Compound & Space group & Case & Theory & Remark & Result & observed \\
\hline
AgTeF6 & Fm-3m & - & r²SCAN & - & formation energy -1.87 eV/atom & - \\
HgHf(PO4)2 & C2/m & - & HSE & - & net magnetic moment 0.00 μB/atom & - \\
BaFePdAs2 & I4/mmm & transition: Néel & PBE force theorem & - & Curie-Weiss temperature by the force theorem -864 K; magnon bandwidth by the force theorem 278 meV; magnon speed by the force theorem 96.2 km/s & - \\
MgP4 & P21/c & gap: HSE06, wavelength: 589, thickness: 500 & r²SCAN & - & calculated Kane energy of the transition across the least direct gap 0.00 eV & - \\
AgMnCl3 & P6322 & - & r2SCAN+rVV10 & - & largest atomic moment 4.41 μB; magnetisation 0.00 T; lead of parallel spins over the best other order -35.2 meV per magnetic atom & - \\
Eu2AlSiO6 & Fm-3m & - & r²SCAN & the magnetic order is undecided & net magnetic moment 1.30 μB/atom & - \\
ordered Ba0.5Sr0.5TiO3 & Fm-3m & - & r²SCAN & - & density 5.60 g/cm³; energy above competing phases 11 meV/atom; cohesive energy 6.44 eV/atom & - \\
Ta3Re & Fm-3m & - & r²SCAN & - & density 17.91 g/cm³; energy above competing phases 56 meV/atom; cohesive energy 8.10 eV/atom; states at Fermi level 0.74 per eV per atom & - \\
Zn2AlAsTe2 & P3m1 & - & HSE & - & calculated band gap 1.74 eV & - \\
CaMn(CO3)2 & R-3 & pair: Ca Mn & PET-OMATPES scaled to r2SCAN, in a cluster expansion on structures that the potential relaxed and DFT didn't & - & disordering temperature by a learned potential's cluster expansion, scaled to DFT 620 K; temperature of full disorder by a learned potential's cluster expansion, scaled to DFT 630 K; share of antisites at 1000 K by a learned potential's cluster expansion, scaled to DFT 50 %; ordering energy by a learned potential's cluster expansion, scaled to DFT 9 meV per atom & - \\
spinel Co2TiO4 & Fd-3m & - & HSE & - & volume 10.7 Å³/atom & - \\
LiCdPO4 & Pna21 & - & r²SCAN & - & density 4.39 g/cm³; energy above competing phases -14 meV/atom; cohesive energy 4.74 eV/atom & - \\
Li2SiF6 & P312 & - & r²SCAN & - & volume 9.7 Å³/atom & - \\
Rb4SnO4 & P-1 & - & r²SCAN & - & volume 22.6 Å³/atom & volume 22.45 Å³/atom (293 K, diffraction) \\
MgHfN2 & I41/amd & - & r2SCAN+rVV10 & - & formation energy -1.74 eV/atom & - \\
LiNiF3 & R3c & - & r2SCAN+U & - & net magnetic moment 0.00 μB/atom & - \\